[DFT-LDA] Ga₂Y [No. 191]: density of states within about 0.2 eV of the Fermi level = 0.400 states/eV per atom, mean Fermi velocity = 6.455 10⁵ m/s
[SCAN] Al₃S₂ [No. 155]: density of states within about 0.2 eV of the Fermi level = 0.342 states/eV per atom
[PW91] C₂MoV [No. 164]: density of states within about 0.2 eV of the Fermi level = 0.732 states/eV per atom, mean Fermi velocity = 3.110 10⁵ m/s
[r2SCAN meta-GGA] YSi2 [I4/mmm]: density of states within about 0.2 eV of the Fermi level = 0.317 states/eV per atom, mean Fermi velocity = 8.415 10⁵ m/s, Drude plasma energy (mean over directions) = 5.507 eV, Drude plasma energy (in the basal plane) = 5.406 eV, Drude plasma energy (along c) = 5.702 eV, resistivity times mean free path, ρλ (mean over directions) = 15.38 10⁻¹⁶ Ω m²
[DFT (PBEsol)] B₂CLaNi₂ [No. 139]: density of states within about 0.2 eV of the Fermi level = 0.369 states/eV per atom, shear modulus (Hill average) = 70.62 GPa, Young's modulus (Hill average) = 187.5 GPa, elastic constant C11 = 290.9 GPa, elastic constant C12 = 124.0 GPa, elastic constant C13 = 136.6 GPa
[DFT-LDA] In [I4/mmm], +1.2% uniaxial strain along [100]: density of states within about 0.2 eV of the Fermi level = 0.428 states/eV per atom, mean Fermi velocity = 15.46 10⁵ m/s, Drude plasma energy (mean over directions) = 11.04 eV, resistivity times mean free path, ρλ (mean over directions) = 6.735 10⁻¹⁶ Ω m² [experiment: unstrained In (I4/mmm): plasma energy = 10.9 eV (unrestricted Drude plus two-Lorentz fit)]
[SCAN] LuNi2Ga2 [I4/mmm], on the lattice of LuNi2Si2: density of states within about 0.2 eV of the Fermi level = 0.691 states/eV per atom
[AM05] As₂GeMg [No. 156]: density of states within about 0.2 eV of the Fermi level = 0.229 states/eV per atom, mean Fermi velocity = 2.479 10⁵ m/s